Calculated properties

With rev-vdW-DF2, we obtain for Sn2SSe in Pmn21 (-1.5% biaxial strain in the (010) plane) a volume of 25.5 Å³ per atom.

Calculations on Li3NbS4 in P-43m, cubic with r2SCAN meta-GGA yield a shear modulus (Hill average) of 6.92 GPa, a Young's modulus (Hill average) of 17.30 GPa, an elastic constant C11 of 31.91 GPa, an elastic constant C12 of 1.38 GPa and an elastic constant C44 of 3.81 GPa.

Calculations on RbSnBr3 in Pm-3m, cubic (+1% isotropic strain within the (111) plane) with GGA-PBE yield a hole mass (harmonic mean over directions) of 0.067 m_e, an energy relative to the unstrained cell of 0.457 meV/atom and a mean in-plane stress, positive in tension of 0.191 GPa.

Calculations on CePdBi in F-43m with GGA-PBEsol yield a largest spin moment on one atom of 0.855 μB.

Calculations on Mg3Zn2O5 in C2/m (-3% uniaxial strain along [001]) with GGA-PBEsol yield a longest distance from O to its first shell of neighbours of 2.125 Å and a mean transverse strain of 0.722 %.

Calculations on a sheet of NbMoSe2Te2 (+1.5% biaxial strain in its plane) with GGA-PBE (remark: doubtful) yield a work function of 4.94 eV.

With GFN1-xTB (tight binding), we obtain for IrCoNi2Si8 in P4mm, tetragonal a volume of 14.9 Å³ per atom.

With GGA-PBE, we obtain for In3O4Br in P4/mmm, tetragonal (pressurized to 4 GPa) (remark: doubtful) a density of states within about 0.2 eV of the Fermi level of 0.096 states/eV per atom.

With PBE+U, we obtain for K2CoAlF7 in Imma, orthorhombic a net magnetic moment of 0.00 μB per atom.

With r2SCAN meta-GGA, we obtain for ilmenite-type ZnTiO3 a volume of 10.4 Å³ per atom.

Calculations on AlB3P4 in Amm2, orthorhombic with HSE06 hybrid DFT yield a calculated smallest direct gap of 1.220 eV.

With HSE06@PBE, we obtain for SnSi7Ge8 in Cm, monoclinic (-1.2% isotropic strain within the (100) plane) a calculated smallest direct gap of 1.040 eV.

Calculations on chalcopyrite CdGeAs2 in I-42d, tetragonal (+0.75% isotropic strain within the (001) plane) with HSE06 hybrid DFT yield a calculated band gap of 0.18 eV. In experiments on unstrained CdGeAs2 (I-42d), the band gap is 0.57 eV.

Calculations on Ga4Te3Se in P3m1, trigonal (uniaxial [0001] strain of +3%) with r²SCAN+D3(BJ) yield a mean electron effective mass of 0.17 electron masses.

Calculations on W4SeTe7 in P3m1, trigonal (-1% isotropic strain within the (0001) plane) with rev-vdW-DF2 yield an energy relative to the unstrained cell of 2.614 meV/atom and a mean in-plane stress, positive in tension of -1.677 GPa.

With SevenNet-l3i5 (machine-learned potential), we obtain for Fe2CoNi3B6 in Amm2, orthorhombic (-1.5% isotropic strain within the (010) plane) a volume of 8.0 Å³ per atom.

Calculations on AuCuMg2Si2 in F222 (on the lattice of AuCuZn2Si2) with GGA-PBEsol yield a mean distance to the nearest neighbour of 2.549 Å and a mean distance from the Mg site to its 13 nearest neighbours of 2.865 Å.

Calculations on In3ScO6 in R32, rhombohedral with DFT-LDA (remark: doubtful) yield a hole mass (harmonic mean over directions) of 2.071 m_e.

Calculations on Ge3Si7 in R3m, rhombohedral (+2% biaxial strain in (0001), no Poisson relaxation) with PET-OMAD-S (machine-learned potential) yield an energy relative to the unstrained cell of 9.938 meV/atom and a mean in-plane stress, positive in tension of 3.671 GPa.

Calculations on BaF2 in Fm-3m, cubic (lattice fixed to that of SrF2) with GGA-PBE (remark: without LO-TO splitting) yield a highest zone-center phonon frequency of 322 cm⁻¹. Experimentally, unstrained BaF2 (fluorite, Fm-3m) has a highest zone-centre phonon of 240.9 cm⁻¹ (single crystal, 300 K, Raman spectroscopy).

With r2SCAN meta-GGA, we obtain for Hf3TiAl2C2 in P3m1, trigonal (+1.5% biaxial strain in (10-10), no Poisson relaxation) a mean distance to the nearest neighbour of 2.412 Å, a shortest distance from Hf to its first shell of neighbours of 2.244 Å and a longest distance from Hf to its first shell of neighbours of 2.265 Å.

Calculations on Tl3NbSe4 in I-43m, cubic with revPBE yield a mean electron effective mass of 1.28 electron masses.

Calculations on TlFeO3 in R-3c, rhombohedral (-1% isotropic strain within the (10-10) plane) with revTPSS yield a density of states within about 0.2 eV of the Fermi level of 0.436 states/eV per atom, a spin polarisation near the Fermi level of -44.80 % and a largest spin moment on one atom of 2.846 μB.

With GGA-PBEsol, we obtain for TiTaCo3Al3 in Pmm2 (at 1.5 GPa) a longest distance from Ta to its first shell of neighbours of 2.777 Å and a change in volume of -0.852 %.

Calculations on WAs2 in I4/mmm, tetragonal with PBE+D3(BJ) (remark: doubtful: it relaxed to a cell whose proportions differ from the given one's by over 8%) yield a lowest optical phonon at the zone centre (negative if imaginary) of 142.5 cm⁻¹.

With r2SCAN meta-GGA, we obtain for AuMg in P6_3/mmc, hexagonal a density of states within about 0.2 eV of the Fermi level of 0.284 states/eV per atom and a mean Fermi velocity of 10.39 10⁵ m/s.

Calculations on PdNi3Si4 in Pm, monoclinic with GGA-PBE (remark: doubtful: it includes the strain energy of another functional's geometry) yield a formation energy of -0.44 eV per atom.

Calculations on ZnO in P63mc with HSE06+D3(BJ)-ATM yield a calculated smallest direct gap of 2.344 eV. Experimentally, ZnO (wurtzite, P63mc) has a band gap of 3.37 eV (bulk).

With WC, we obtain for AgCuCoSn in F-43m a net magnetic moment of 0.20 μB per atom.

With GFN1-xTB (tight binding), we obtain for SiC in P-6m2, hexagonal (uniaxial [1-100] strain of +1%) a calculated smallest direct gap of 2.260 eV. In the lab, unstrained SiC (cubic, F-43m) shows a smallest direct gap of 6.0 eV (300 K).

Calculations on WMoO6 in Pmma (+2.4% shear strain between [100] and [001]) with GGA-PBE yield an energy relative to the unstrained cell of 1.242 meV/atom and a shear stress of 1.144 GPa.

Calculations on h-BN-type MgO with GW (G0W0@PBE) yield a calculated smallest direct gap of 5.452 eV. When MgO (Fm-3m) is measured, the band gap is 7.7 eV (direct, optical).